Calculated properties

With r2SCAN, we obtain for monoclinic Zn3Pt2Mg2 (space group No. 12) a volume of 15.1 Å³ per atom.
With r2SCAN, we obtain for Sr2Pd4Sn3Bi (space group P-4m2) a volume of 23.9 Å³ per atom.
Calculations on rhombohedral AlGa3PdNi3 (space group No. 146) with r2SCAN yield a volume of 12.8 Å³ per atom.
In experiments on C6Br2F4 (P21/c), the volume is 15.88 Å³/atom (120 K, diffraction). With r2SCAN+rVV10, we obtain for monoclinic C6Br2F4 (space group No. 14) a volume of 15.1 Å³ per atom.
Calculations on monoclinic CaGeSe2 (space group No. 11) with r2SCAN+rVV10 yield a volume of 24.6 Å³ per atom.
With r2SCAN, we obtain for tetragonal RhNiMnGe (space group No. 119) a volume of 12.9 Å³ per atom.
Calculations on orthorhombic CoFeHf6 (space group No. 38) with r2SCAN yield a volume of 19.2 Å³ per atom.
Calculations on C12H22Cl2CoN2O12 (space group P-1) with r2SCAN+U+rVV10 yield a volume of 9.7 Å³ per atom.
With r2SCAN, we obtain for tetragonal Al8Ni (space group No. 139) a volume of 15.0 Å³ per atom.
With r2SCAN, we obtain for tetragonal NaBrF4 (space group No. 140) a volume of 14.2 Å³ per atom.
Calculations on orthorhombic K5As3O10 (space group No. 19) with r2SCAN yield a volume of 17.0 Å³ per atom.
With r2SCAN, we obtain for monoclinic AlFe5 (space group No. 12) a volume of 11.9 Å³ per atom.
With r2SCAN, we obtain for LiAg2GaF6 (space group P21/c) a volume of 11.6 Å³ per atom.
Experiment gives Sr4As3 (Pbam) a volume of 30.46 Å³/atom (diffraction). With r2SCAN+rVV10, we obtain for cubic Sr4As3 (space group No. 220) a volume of 29.8 Å³ per atom.
With r2SCAN, we obtain for tetragonal CoFeHf2 (space group No. 123) a volume of 15.7 Å³ per atom.
Calculations on orthorhombic AlGaMn (space group No. 38) with r2SCAN yield a volume of 16.3 Å³ per atom.